* Ti2Cr2AlC3 (P63/mmc): SevenNet-l3i5 (machine-learned potential) formation energy per atom -0.56 eV/atom
* F₇In₃Se (P3m1, No. 156), ultrathin sheet, 1-layer: PET-MAD-S 1.6+D3(BJ) (machine-learned potential) cleavage energy E_cl 0.10 J/m2
* zinc telluride (P4₂/mnm, No. 136), (100) face, 7.4 Å thin film: r2SCAN meta-GGA E_surf 0.13 J/m2; vs observed: ZnTe (F-43m): surface energy 0.56 J/m² ((110) face, fracture energy, fracture experiments)
* GeNO₂ (Pm, No. 6), neutral point defect V(N) (site 1 of 2), 32-site supercell, all Δμ = 0 relative to the elemental phases: DFT-LDA (remark: doubtful: it includes the strain energy of another functional's geometry) formation energy E_f 5.70 eV
* aluminum antimonide (P4₂/mnm, No. 136): DFT (PBEsol) volume per atom 30.9 Å3/atom; vs observed: AlSb (F-43m): volume 28.86 Å³/atom (diffraction)
* Hg₃S₄Se₄Zn₅ (Pm, No. 6), neutral point defect V(Se) (site 2 of 4), 32-site supercell, all Δμ = 0 relative to the elemental phases: HSE06 hybrid DFT (remark: doubtful: it includes the strain energy of another functional's geometry) formation energy E_f 1.87 eV
* MoS₆SnW, neutral point defect V(S) (next to 1 Mo and 2 Sn) in a sheet, 27-site supercell, all Δμ = 0 relative to the elemental phases: r2SCAN meta-GGA formation energy E_f 1.15 eV
* HfCu2In (Fm-3m): r2SCAN meta-GGA density of states N(E) averaged over approximately E_F ± 0.2 eV 0.302 states/eV per atom, avg. Fermi velocity v_F 7.796 10⁵ m/s
* D03-ordered triiron aluminide, point defect Co(Fe) (next to 8 Fe), substitution level 1/24: DFT (PBEsol) substitution energy 0.09 eV
* In₂Mg₃Pt₃ (P6₃/mcm, No. 193), neutral point defect Mg(In), 32-site supercell, all Δμ = 0 relative to the elemental phases: r2SCAN meta-GGA formation energy E_f -0.60 eV
* PtTeY₂ (R3m, No. 160), (112̄0) face, 10.3 Å thin film: r2SCAN meta-GGA average nearest-neighbor distance 2.820 angstrom, slab thickness d between the centres of the outermost atoms 8.810 angstrom, shortest interatomic distance 2.665 angstrom
* AgAl₂Sc₂ (P4/mbm, No. 127), point defect Cd(Ag), substitution level 1/6: SevenNet-l3i5 (machine-learned potential) (remark: doubtful: it relaxed to a cell whose proportions differ from the given one's by over 8%) substitution energy -0.10 eV
* GeSbTe₃, point defect Pb(Sb) in a sheet, substitution level 1/8: HSE06 hybrid DFT density of states N(E) averaged over approximately E_F ± 0.4 eV 0.440 states/eV per atom
* Au₄Ge₃MgSr₂ (C222, No. 21), point defect Sn(Ge) (4-fold site), substitution level 1/9: MS-B86bl density of states N(E) averaged over approximately E_F ± 0.4 eV 0.401 states/eV per atom
* In₂Mg₃Zn (P4/mmm, No. 123): MACE-MPA-0 (machine-learned potential) formation energy per atom -0.09 eV/atom
* Fr3TeSe (P3), neutral Te vacancy (site 2 of 2), 30-atom cell: DFT (PBEsol) (remark: doubtful: the moment doesn't fit the electron count, so bands are partly filled on this k-mesh) net spin magnetization integrated over the cell 0.750 μB, highest spin moment of any atom 0.014 μB